Calculated properties

Measurements on Nb0.4Mo0.6 (alloy, bcc, Im-3m) find a Debye temperature of 429.4 K (calorimetric). According to r2SCAN meta-GGA, Nb2Mo3 in R-3m has a ρλ perpendicular to the c-axis of 8.095 10⁻¹⁶ Ω m², a ρ0 × λ (∥ c) of 8.983 10⁻¹⁶ Ω m², a Hill-averaged Poisson ratio of 0.331, an aggregate compressional wave velocity VP of 6.056 km s⁻¹, a S-wave velocity of the polycrystalline material of 3.047 km s⁻¹ and a Debye temperature from elastic wave velocities of 399.6 K.
According to PBE0@PBE, MgZnSSe in P3m1 (-0.5% (0001) biaxial strain) has a theoretical Eg of 3.48 eV.
In experiments on ZrP (Fm-3m), the volume is 18.30 Å³/atom (diffraction). At the GGA-PBEsol level, ZrP (zirconium monophosphide) in Fm-3m shows an atomic volume of 17.9 Å3/atom.
Experiment gives unstrained In (I4/mmm) a volume of 26.14 Å³/atom (diffraction). At the MACE-MPA-0 (machine-learned potential) level, In (indium) in I4/mmm (ε_[100] = +2.4%, uniaxial) shows an atomic volume of 27.3 Å3/atom.
According to GGA-PBEsol, BaAlGeH in P3m1 (pressure: 8 GPa) has a bulk modulus of 81 GPa.
At the DFT-LDA level, Be5Pt in F-43m shows an arithmetic mean of the Voigt and Reuss shear moduli of 175.9 GPa, an E_Hill of 400.3 GPa, a C11 of 429.5 GPa, a C12 of 61.59 GPa and a C44 of 170.8 GPa.
At the optB88-vdW level, famatinite (Cu3SbS4) shows a density of states N(E) averaged over approximately EF ± 0.2 eV of 0.265 states/eV per atom.
At the DFT-LDA level, AuAg2Sb in P3m1 (remark: doubtful) shows a mean Fermi speed of 11.39 10⁵ m/s.
At the GGA-PBEsol level, TiAg in P4/nmm shows a phonon-limited basal-plane resistivity at 300 K of 13.57 μΩ-cm, a c-axis electron-phonon resistivity at 300 K of 23.06 μΩ-cm, a total EPC strength λ of 0.233 and a mean free path of electrons at 300 K of 8.547 nm.
In experiments on KF (NaCl structure, Fm-3m) at ambient pressure, the shear modulus is 16.7 GPa (polycrystal, 298 K, Voigt-Reuss-Hill average of single-crystal constants, from single-crystal elastic constants) and the Young's modulus is 42.58 GPa (polycrystal, 298 K, Voigt-Reuss-Hill average of single-crystal constants, from single-crystal elastic constants). In experiments on KF (cubic, Fm-3m) at ambient pressure, the C44 is 12.5 GPa (single crystal, 298 K). In experiments on KF (rock salt, Fm-3m) at ambient pressure, the C12 is 14.9 GPa (single crystal). In experiments on KF (rocksalt, Fm-3m) at ambient pressure, the C11 is 65 GPa. According to GGA-PBE, KF (potassium fluoride) in Fm-3m (pressure: 15 GPa) has an arithmetic mean of the Voigt and Reuss shear moduli of 23.20 GPa, an E_Hill of 64.30 GPa, a C11 of 208.3 GPa, a C12 of 36.27 GPa and a C44 of 5.46 GPa.
At the MACE-MPA-0 (machine-learned potential) level, TaCoCuAl in P4mm (remark: without LO-TO splitting) shows a highest Γ-point phonon frequency of 313 cm⁻¹.
According to GGA-PBEsol, LiScS2 in R-3m (uniaxial ε_[1-100] = +2.25%, ε⊥ = 0) has an average distance from each atom to its closest neighbor of 2.579 Å, a shortest center-to-vertex distance in the S coordination polyhedron of 2.564 Å and a maximum first-shell S–neighbour separation r_max of 2.662 Å.